Computed values

DFT-r2SCAN run on tetragonal Zn2SnS4 in I-42m finished: magnetization M = 0.00 Bohr magnetons per atom
DFT-r2SCAN run on monoclinic RbHg2Br5 in P2_1/m finished: optical dielectric constant = 3.93
derived from AMSET without the carriers' screening of phonons (r2SCAN's bands fitted to HSE06's, with spin-orbit coupling), and from the phonons' Boltzmann equation (r2SCAN) run on rocksalt yttrium mononitride in Fm-3m finished: ZT_max (n-type, T = 600 K, κ_ph scaled from 300 K) = 0.079
DFT-HSE06 run on Ba3SnO5 in I4/mcm finished: calculated E_g (direct) = 2.90 eV
DFT-r2SCAN run on Heusler Co2TiSi finished: magnetization M = 0.50 Bohr magnetons per atom; vs measured: saturation moment per atom = 0.4725 μB (polycrystal, 2 K, SQUID-VSM saturation magnetization)
r2SCANh run on monoclinic lanthanum beryllate (La2Be2O5) in C2/c finished: static dielectric constant ε_0 = 35.3; vs measured: static permittivity = 25
r2SCAN, from the elastic constants run on cubic Be4WO7 in F-43m finished: compressional wave speed in the polycrystal = 8.60 km s⁻¹, S-wave velocity V_S of the polycrystalline aggregate = 4.85 km s⁻¹, Debye temperature (T_D) derived from the elastic tensor = 766 K
DFT-r2SCAN run on monoclinic Pd(HF2)F4 in C2/c finished: G = 10 GPa, elastic modulus = 24 GPa